Calculated properties

[BKS (force field)] alpha-quartz SiO2: volume per atom = 12.7 Å³/atom [experiment: volume = 12.56 Å³/atom (298 K, diffraction)]
[PBE+D3(BJ)] YBi2SbS6 (space group Cm, #8): volume per atom = 24.9 Å³/atom
[SevenNet-0 (machine-learned potential)] Bi2InGaO6 (space group R3, #146): volume per atom = 14.2 Å³/atom
[GFN1-xTB (tight binding)] Ge3Si5 (space group Cm, #8): volume per atom = 22.9 Å³/atom
[SevenNet-l3i5 (machine-learned potential)] LiAlPI (space group R3m, #160): volume per atom = 27.2 Å³/atom
[DFT-PBEsol] Cr4FeRu3N2 (space group I4/mmm): volume per atom = 10.8 Å³/atom
[DFT-r2SCAN] TaTiV2Si8 (space group C222): volume per atom = 13.4 Å³/atom
[DFT-PBE] GeSc2Se2Te2 (space group Imm2, #44): volume per atom = 26.8 Å³/atom
[PET-OMat-S (machine-learned potential)] BiSb3Se3Te3 (space group Cm): volume per atom = 33.4 Å³/atom
[DFT-PBEsol] Sr2Ca2SiGe (space group Pmn2_1, #31): volume per atom = 29.6 Å³/atom
[PET-MAD-S 1.6 (machine-learned potential)] Mg3Zn2CdS3Se3 (space group Cm): volume per atom = 23.7 Å³/atom
[PET-OMAD-S (machine-learned potential)] SnPb3Ge4 (space group I-42m, #121): volume per atom = 30.9 Å³/atom
[DFT-PBEsol] ThSc (space group P4/mmm): volume per atom = 27.2 Å³/atom
[DFT-PBEsol] hexagonal-diamond Ge (space group P6_3/mmc, #194): volume per atom = 22.8 Å³/atom [experiment: Ge (Fd-3m): volume = 22.64 Å³/atom (298 K, diffraction)]
[DFT-PBE] Ga2AlP3 (space group Imm2, #44): volume per atom = 20.9 Å³/atom
[rigid-ion Morse (force field)] Al2SnSiO7 (space group Cm): volume per atom = 11.1 Å³/atom
[DFT-PBE] InN: volume per atom = 16.3 Å³/atom [experiment: volume = 15.39 Å³/atom (diffraction)]
[PET-OMAD-S (machine-learned potential)] Mg8Te3SSe4 (space group R-3m, #166): volume per atom = 21.9 Å³/atom
[PET-OMat-S (machine-learned potential)] FeCo3PtNi3 (space group P-4m2, #115): volume per atom = 11.6 Å³/atom
[MACE-MPA-0 (machine-learned potential)] HfGeSi4N8 (space group Pm): volume per atom = 11.9 Å³/atom
[MACE-MPA-0 (machine-learned potential)] CaMg3F8 (space group Pm-3m, #221): volume per atom = 11.2 Å³/atom
[DFT-r2SCAN] Ga2AlSb3 (space group I-4m2, #119): volume per atom = 29.1 Å³/atom
[SCAN] SiGe (space group P-6m2): volume per atom = 21.3 Å³/atom
[MACE-MPA-0 (machine-learned potential)] orthorhombic SrZrO3 (space group Pnma, #62): volume per atom = 14.4 Å³/atom [experiment: volume = 13.79 Å³/atom (diffraction)]